DFT-HSE06 predicts that AlAgTi6 (space group P-6m2) (remark: doubtful: it includes the strain energy of another functional's geometry) has a formation energy from the elements of -0.03 eV/atom.
DFT-HSE06 gives CaLiP (space group P-62m) an effective mass of electrons of 0.37 mₑ.
PET-MAD-S 1.6 (machine-learned potential) predicts that SnAuAg4 (space group C2) (-2.4% axial strain in the [001] direction) (remark: without LO-TO splitting) has a highest-frequency Γ mode without LO–TO splitting of 160 1/cm.
DFT-r2SCAN predicts that SrBaFr2F6 (space group Fm-3m) has a direction-averaged optical dielectric constant of 2.257, a mean long-wavelength refractive index of 1.502 and a double refraction (ne − no) of 0.000.
DFT-HSE06 predicts that NbNa2O3F (space group I4mm) has a theoretical band-gap energy of 3.23 eV.
DFT-r2SCAN gives Sn5SrTe6 (space group C2/m) a V/N of 33.5 Å^3/atom.
DFT-PBEsol predicts that SrAu2Sn2 (space group I4/mmm) has a density of states within about 0.2 eV of the Fermi energy of 0.423 states/eV per atom, an isotropically averaged Drude plasma energy of 6.107 eV, a Drude plasma frequency for light polarized in the basal plane of 6.648 eV, an unscreened plasma frequency along c of 4.845 eV, an orientationally averaged ρλ figure of merit of 12.30 10⁻¹⁶ Ω m² and a resistivity–mean free path product in the basal plane of 10.48 10⁻¹⁶ Ω m².
BEEF-vdW gives Be2FrBO3F2 (space group R32) (-2% biaxial strain parallel to (0001)) a strain-induced change in total energy of 8.256 meV/atom and an average in-plane stress (σxx + σyy)/2 (tensile > 0) of -4.346 GPa.
DFT (LDA) gives WNbS2Te2 (space group P3m1) (remark: doubtful: it includes the strain energy of another functional's geometry) a formation energy from the elements of -0.65 eV/atom.
SCAN+rVV10 gives HgLaSbO (space group P4/nmm) a V/N of 22.6 Å^3/atom.
rVV10 gives Co4NbTa3Ge4 (space group P-43m) a theoretical band-gap energy of 1.17 eV.
SevenNet-l3i5 (machine-learned potential) predicts that CoNiTa4 (space group I422) (+1% axial strain in the [001] direction) (remark: without LO-TO splitting) has a highest-frequency Γ mode without LO–TO splitting of 264 1/cm.
DFT-PBEsol predicts that triclinic V2Mg2O7 (-3% biaxial strain parallel to (010)) has a strain-induced change in total energy of 11.58 meV/atom and an average in-plane stress (σxx + σyy)/2 (tensile > 0) of -5.163 GPa.
rVV10 gives Y5LaCl6 (space group Cm) a V/N of 28.7 Å^3/atom.
evGW0@r2SCAN gives Sr2CaSe3 (space group P-3m1) a theoretical band-gap energy of 4.03 eV.
DFT-PBEsol predicts that MgHf2Au3 (space group P4/mmm) has a minimum optical phonon frequency ω_min at the Γ point (imaginary modes negative) of 52.40 1/cm.
rev-vdW-DF2 gives In2Se2S (space group Cm) a hole effective mass mh* harmonically averaged over directions of 0.736 mₑ.
AK13 predicts that IrNbGe (space group F-43m) (lattice fixed to that of NbIrSn) has a theoretical band-gap energy of 0.80 eV.
DFT-PBEsol gives MgCa2F6 (space group I4/mmm) a V/N of 12.2 Å^3/atom.
DFT-HSE06 gives Pb7S3Se4 (space group R3m) (remark: doubtful) a hole effective mass mh* harmonically averaged over directions of 0.141 mₑ.
DFT (LDA) gives AuCuV6 (space group Pm-3) (remark: doubtful) a magnetic moment per atom of 0.00 μB per atom.
DFT-r2SCAN gives Ni5PTe2 (space group I4/mmm) a density of states within about 0.2 eV of the Fermi energy of 0.576 states/eV per atom.
DFT (LDA) predicts that Al2GeO5 (space group Cmcm) (remark: doubtful: it includes the strain energy of another functional's geometry) has a formation energy from the elements of -2.81 eV/atom.
DFT-PBEsol gives ZnTe (space group F-43m) (+0.5% uniaxial strain along [111]) a minimum optical phonon frequency ω_min at the Γ point (imaginary modes negative) of 179.7 1/cm, a mean phonon thermal conductivity κph at a temperature of 300 K of 21.94 W/(m·K), a κph(300 K) perpendicular to the c axis of 21.80 W/(m·K), a lattice thermal conductivity parallel to c (300 K) of 22.22 W/(m·K) and a lattice thermal conductivity (κxx + κyy + κzz)/3 at room temperature with one isotope per element of 23.12 W/(m·K). In experiments on unstrained ZnTe (F-43m), the thermal conductivity is 18 W/(m K) (300 K). In experiments on unstrained ZnTe (cubic, F-43m), the thermal conductivity is 0.18 W/(cm K) (300 K).
BEEF-vdW predicts that SnPb2SSe2 (space group P-3m1) (+2% (10-10) biaxial strain, out-of-plane dimension fixed) (remark: without LO-TO splitting) has a highest-frequency Γ mode without LO–TO splitting of 185 1/cm.
DFT-r2SCAN gives Hg4MgS5 (space group R3m) a ρ_calc of 6.467 g/cm^3, an average distance from each atom to its closest neighbor of 2.531 Å, a cell parameter a of 4.159 Å and a mean Hg-site bond distance (CN = 4) of 2.560 Å.
optB88-vdW gives InScLa2O (space group P4/mmm) a theoretical band-gap energy of 0.00 eV.
PET-MAD-S 1.6 (machine-learned potential) predicts that hexagonal WC (space group P-6m2) has a V/N of 10.5 Å^3/atom. Experiment gives it a volume of 10.32 Å³/atom (diffraction).
DFT-PBEsol gives LaGe2 (space group I41/amd) (on the lattice of LaSi2) (remark: without LO-TO splitting) a highest-frequency Γ mode without LO–TO splitting of 291 1/cm.
DFT-PBEsol gives ZnCuPt2 (space group Pmm2) a Voigt-Reuss-Hill Poisson ratio ν_VRH of 0.381, a polycrystalline longitudinal sound velocity of 4.235 km/s, an isotropic aggregate VS of 1.856 km/s and a Debye temperature from elastic wave velocities of 260.4 K.
DFT-PBEsol predicts that Sn4SrS5 (space group Immm) has a formation energy from the elements of -0.80 eV/atom.
DFT-HSE06 predicts that Zn4MgSe5 (space group I-4m2) (-4.5% (001) biaxial strain, out-of-plane dimension fixed) has a theoretical direct band gap of 2.965 eV.